With r²SCAN, we obtain for ReO3 (Cmcm) a magnetization M of 0.0 μB per atom.
Measurements on CsBi2CuS4 (Cmc21) find a volume of 26.35 Å³/atom (diffraction). With r²SCAN+rVV10, we obtain for orthorhombic cesium bismuth copper sulfide CsBi2CuS4 (Cmc21) an average volume per atom of 26 Å3/atom.
Calculations on hexagonal barium molybdenum arsenide Ba2Mo3As3 (P-6m2) with GGA-PBEsol yield an average volume per atom of 23 Å3/atom.
With r²SCAN+rVV10, we obtain for rhombohedral RbBe2(BO3)F2 (R32) a magnetization M of 0.0 μB per atom.